Within r2SCAN+rVV10, YNaTe2 (R-3m, No. 166) is found to have a V/N of 31.3 Å³ per atom.
LaCsP2S6 (P2_1/c, No. 14) was studied in r2SCAN, where its V/N equals 27.1 Å³ per atom.
YSb3Te6 (P2_1/m, No. 11) was studied in r2SCAN+rVV10, where its V/N equals 33.3 Å³ per atom.
Within r2SCAN, HfRhBi (F-43m) is found to have a V/N of 21.6 Å³ per atom.
Within r2SCAN, Co7Si16Bi (Fm-3m, No. 225) is found to have a V/N of 13.6 Å³ per atom.
K3SiTe3 (C2/m, No. 12) was studied in r2SCAN, where its V/N equals 37.7 Å³ per atom. In experiments on K3SiTe3 (C2/m), the volume is 37.13 Å³/atom (diffraction).
Pb24O23Te (Amm2) was studied in HSE06+D3, where its V/N equals 20.4 Å³ per atom.
AlNaI4 (Pnma, No. 62) was studied in r2SCAN+rVV10, where its V/N equals 39.6 Å³ per atom. In experiments on AlNaI4 (Pnma), the volume is 41.29 Å³/atom (diffraction).
Within HSE06+D3, Pb24O23S (Amm2) is found to have a V/N of 19.6 Å³ per atom.
Within r2SCAN, AgAl8 (I4/mmm) is found to have a V/N of 16.1 Å³ per atom.
Within r2SCAN+rVV10, Y6Co2In (Immm) is found to have a V/N of 25.5 Å³ per atom.
PtZr26P27 (Fm-3m, No. 225) was studied in PBEsol, where its V/N equals 17.9 Å³ per atom.
LuPtP (P-6m2) was studied in r2SCAN, where its V/N equals 18.2 Å³ per atom.
Within r2SCAN+rVV10, Pb2InI5 (I4/mcm) is found to have a V/N of 37.0 Å³ per atom.
GaLiSi2O6 clinopyroxene (C2/c, No. 15) was studied in HSE06, where its V/N equals 10.2 Å³ per atom. In the lab, it shows a volume of 10.13 Å³/atom (343 K, diffraction).
TlGe3SbTe5 (R3m) was studied in HSE06, where its V/N equals 29.9 Å³ per atom.
Within r2SCAN, Al8Cr4La (I4/mmm, No. 139) is found to have a V/N of 16.9 Å³ per atom.
Within r2SCAN, perovskite InBiO3 (Pna2_1, No. 33) is found to have a V/N of 14.2 Å³ per atom. In experiments on it, the volume is 13.99 Å³/atom (diffraction).
Within r2SCAN, Al32F (P-43m, No. 215) (no spin) is found to have a V/N of 15.8 Å³ per atom.
AlCo2Si2 (P-3m1, No. 164) was studied in r2SCAN, where its V/N equals 12.0 Å³ per atom.
Within HSE06, Sn2Be2AsP3 (C2, No. 5) is found to have a V/N of 20.3 Å³ per atom.
Within r2SCAN, Ca3Zn2Ga3 (Cmcm) is found to have a V/N of 22.1 Å³ per atom.
BiLaO3 (R3c, No. 161) was studied in r2SCAN+rVV10, where its V/N equals 16.6 Å³ per atom.
Within r2SCAN, Al2Zn2Pm (I4/mmm, No. 139) is found to have a V/N of 18.8 Å³ per atom.
CdAsP (P4_12_12, No. 92) was studied in r2SCAN+rVV10, where its V/N equals 24.9 Å³ per atom.
SnRh2Sc6 (Immm, No. 71) was studied in r2SCAN, where its V/N equals 21.3 Å³ per atom.
Cu2HgSnS4 (I-4) was studied in r2SCAN+rVV10, where its V/N equals 21.0 Å³ per atom.
FeSi-type OsSi (P213) was studied in r2SCAN, where its V/N equals 13.5 Å³ per atom. Experiment gives it a volume of 13.22 Å³/atom (diffraction).
Within r2SCAN+U+rVV10, Bi2CoO3(SO4) (Pbcm) is found to have a V/N of 13.6 Å³ per atom. As measured, it has a volume of 13.82 Å³/atom (diffraction).
Within r2SCAN+rVV10, AgPr2KS4 (Cmcm, No. 63) is found to have a V/N of 25.9 Å³ per atom.
Ta2AuAl3 (P63/mmc) was studied in r2SCAN, where its V/N equals 15.8 Å³ per atom.
Cu12OsO16P3 (Cm, No. 8) was studied in r2SCANh, where its V/N equals 11.6 Å³ per atom.